Task: estimate the LDA result for a nanosheet of MoSeTe [P63mc, hexagonal] (4L) (remark: doubtful).
Answer: workfunction 3.70 eV

Task: estimate the SevenNet-0 (machine-learned potential) result for the (0 1 0) surface plane of HgZn5Te6 [Cm, monoclinic] (6.5 Å thin film).
Answer: E_surf 0.22 J m⁻²

Q: What does r2SCAN give for the (11-20) surface plane of O3-NaCoO2 [R-3m, rhombohedral] (8.7 Å thin film)?
A: The electron affinity is 3.04 eV.

Task: estimate the WC result for Ni [Fm-3m, cubic].
Answer: net spin moment 0.61 Bohr magnetons per atom
When it is measured, the saturation moment per atom is 0.616 μB.

Q: What does r²SCAN+D3(BJ) give for a nanosheet of W2Mo3S3Se7 [Cm, monoclinic] (2L)?
A: The theoretical electronic band gap is 1.26 eV.

Task: estimate the PBE result for the (1 0 0) surface plane of BaSrCuO3 [C2/m, monoclinic] (13.0 Å thin film).
Answer: theoretical electronic band gap 0.00 eV

Q: What does MACE-MPA-0 (machine-learned potential) give for the (0 1 0) surface plane of Fe3Co2Ni [Cmmm, orthorhombic] (17.5 Å thin film)?
A: The E_surf is 2.35 J m⁻².

Task: estimate the revPBE+D3(BJ) result for the (1 1 0) surface plane of chalcopyrite MgSiAs2 (6.3 Å thin film) (remark: doubtful: it includes the strain energy of another functional's geometry).
Answer: E_surf 0.99 J m⁻²

Task: estimate the GLLB-SC result for MgZnSe2 [R3m, rhombohedral].
Answer: hole effective mass mh* harmonically averaged over directions 0.394 m_0

Q: What does LDA give for TaNbO5 [Amm2, orthorhombic]?
A: The theoretical electronic band gap is 1.61 eV.

Task: estimate the PBE+D3(BJ) result for a sheet of WMoSSe3 [Pmn21] (1 layer) (remark: doubtful).
Answer: ionisation energy 5.14 eV

Task: estimate the PBEsol result for the (11-20) surface plane of W2CSi [P-6m2, hexagonal] (8.9 Å thin film).
Answer: workfunction 4.53 eV

Q: What does HSE06@PBE give for the (0001) surface plane of low quartz (SiO2) (5.5 Å thin film)?
A: The electron affinity is 4.12 eV.
In the lab, SiO2 (phase not stated) shows an electron affinity of 0.9 eV.

Q: What does PBE give for a film, in (001) orientation, of AuCuFe2Bi2 (t ≈ 8 Å, outermost Bi atoms replaced with Sb)?
A: The workfunction is 4.12 eV.

Task: estimate the PBEsol result for BPS3O [P1, triclinic].
Answer: polycrystalline transverse sound velocity 3.738 km/s and elastic Debye temperature θD 479.1 K

Q: What does LDA give for silicon substituting for gallium (site 1 of 3) in InGa3S4 [P3m1, trigonal] (1-in-12 replacement) (remark: doubtful)?
A: The theoretical largest Eg near the Fermi energy is 0.829 eV.

Q: What does PBEsol give for the (11-20) surface plane of NaLi5P2 [P3m1, trigonal] (10.8 Å thin film)?
A: The theoretical direct band gap is 1.137 eV.

Q: What does PBEsol give for neutral hydrogen at an interstitial site in face-centered cubic Pt (27 atoms per supercell, pure elements as reference) (remark: doubtful)?
A: The formation enthalpy is 0.48 eV.

Task: estimate the SevenNet-l3i5 (machine-learned potential) result for the (0 1 0) surface plane of NiSi [Pmmn, orthorhombic] (4.9 Å thin film) (remark: doubtful).
Answer: E_surf 1.65 J m⁻²

Task: estimate the LDA result for the (1 0 0) surface plane of Sc3AlIn2N6 [C2/m, monoclinic] (4.7 Å thin film).
Answer: workfunction 4.17 eV

Q: What does LDA give for iron substituting for iridium in Ti3IrSi4 [Pm, monoclinic] (1-in-4 replacement)?
A: The electronic density of states near the Fermi level (within about 0.4 eV) is 0.557 states/eV per atom.

Q: What does r2SCAN give for Si5Ge11 [Pm, monoclinic]?
A: The average bond length from Si to its 4 closest atoms is 2.394 Å.

Q: What does r2SCAN give for SnGe2 [P-3m1, trigonal]?
A: The electronic density of states near the Fermi level (within about 0.2 eV) is 0.138 states/eV per atom.

Task: estimate the PBE result for the neutral germanium self-interstitial in Ge3Si5 [P3m1, trigonal] (periodic cell with 32 atoms).
Answer: theoretical ε(lowest unoccupied) − ε(highest occupied) 0.000 eV

Q: What does PBEsol give for Ti4PdPt3Si4 [P-43m] (remark: doubtful)?
A: The hole effective mass mh* harmonically averaged over directions is 0.801 m_0.

Task: estimate the PBE result for body-centered cubic Nb.
Answer: lattice parameter along the a axis 3.308 Å
In experiments on it, a = 3.295 Å (bcc (A2)).

Q: What does PBEsol give for Ti3AlO6 [R3, rhombohedral]?
A: The mean atomic volume is 9.8 Å³/atom.

Q: What does LDA give for Ge3Si3P4As2 [Cm, monoclinic] (remark: doubtful: it includes the strain energy of another functional's geometry)?
A: The E_form is -0.05 eV per atom.

Task: estimate the r2SCAN result for the (11-20) surface plane of Li2SnN2 [P-3m1, trigonal] (4.9 Å thin film).
Answer: electron affinity 3.65 eV

Q: What does HSE06@PBE give for a nanosheet of In3Te2S (remark: doubtful)?
A: The ionisation energy is 5.79 eV.

Q: What does PBE give for Pt substituting for Ni in NiAl [R-3m] (under +1.6% of biaxial strain in the (0001) plane ({111} on the underlying cubic axes), 1 in 16)?
A: The substitution energy E_sub is -0.89 eV.

Q: What does RPBE give for the (010) surface of lautite (CuAsS) [Pnma] (3.8 Å film)?
A: The ionisation energy is 4.95 eV.